With PBE+D3(BJ), we obtain for a neutral H interstitial in AlGaN2 (P3m1) (36-atom cell) a calculated max. energy gap near E_F of 2.368 eV and a calculated E_gap (HOMO-LUMO) of 0.000 eV.

Measurements on NaH3SO5 (Cc) find a volume of 10.83 Å³/atom (diffraction). Calculations on NaH3SO5 (Cc) with DFT-LDA yield a volume of 9.9 Å3/atom.

Calculations on a neutral Se-on-Mo antisite (Se_Mo) in trigonal MoWSe4 (No. 164) (36 atoms/cell) with PBE+D3(BJ) yield an avg. 1NN radial relaxation around the defect (+ outward, − inward) of 0.140 Å and a largest displacement of a host atom of 0.193 Å.

With r2SCAN meta-GGA, we obtain for S substituting for P in In3PAs2 (Pmm2) (1 in 4) a calculated E_gap (HOMO-LUMO) of 0.000 eV.

With PBE+D3(BJ), we obtain for Ga2SeS (P3m1) a lattice parameter along the a axis of 3.693 Å and a c-axis lattice parameter of 31.31 Å.

Calculations on a two-dimensional (2D) nanosheet of HfSeTe with HSE06 hybrid DFT yield a calculated E_gap (HOMO-LUMO) of 0.166 eV.

Measurements on undoped Cs2SnCl6 (Fm-3m) find an optical gap of 4.53 eV (powder, diffuse reflectance). Calculations on a Rb-for-Cs substitution (Rb_Cs) in vacancy-ordered double perovskite Cs2SnCl6 (No. 225) (1/8 substitution) with PBE0@PBE yield a calculated max. energy gap near E_F of 4.716 eV and a calculated E_gap (HOMO-LUMO) of 4.716 eV.

Calculations on the (001) facet of wulfenite (PbMoO4) (15.4 Å thick film) with RPBE yield a calculated band gap of 2.73 eV.

With DFT (PBEsol), we obtain for N substituting for O (next to 1 Ir) in KLaIrO4 (I4mm) (12.5% N) (remark: doubtful) a density of states within about 0.4 eV of the Fermi energy of 0.609 states/eV per atom.

With DFT (PBEsol), we obtain for a neutral In monovacancy (V_In) in CuAu-ordered InGaP2 (32 atoms/cell) (remark: doubtful: the moment doesn't fit the electron count, so bands are partly filled on this k-mesh) a net spin magnetic moment per cell of 0.789 μ_B and a maximum site-projected spin moment of 0.147 μ_B.

Calculations on the (111) surface of Cs2SeBr6 (Fm-3m) (18.5 Å film) with SCAN yield an electron affinity χ of 4.26 eV.

With DFT-LDA, we obtain for the (10-10) surface of NiAs-type CrSb (P63/mmc) (13.9 Å film) (remark: doubtful: a reported test of magnetic order or of stability may not show what is said of it) a total magnetic moment per atom of 1.42 Bohr magnetons per atom.

With r2SCAN meta-GGA, we obtain for a neutral Na monovacancy (V_Na) (6-fold site) in orthorhombic Na2FeO4 (No. 63) (28 atoms/cell) (remark: doubtful) a calculated max. energy gap near E_F of 0.993 eV.

Calculations on a Ga-for-Ge substitution (Ga_Ge) (site 2 of 5) in monoclinic Ge5Si3C4 (No. 6) (doped with 20% gallium) with GFN1-xTB (tight binding) yield a density of states within about 0.4 eV of the Fermi energy of 0.161 states/eV per atom.

Calculations on the (11-20) surface of TaNbC2 (P-6m2) (7.6 Å film) with SevenNet-l3i5 (machine-learned potential) yield a γ_surf of 2.30 J/m^2.

With PBE+D3(BJ), we obtain for a two-dimensional (2D) nanosheet of monoclinic NbMoSe4 (No. 8) (thickness 1 layer) a density of states within about 0.2 eV of the Fermi energy of 0.680 states/eV per atom.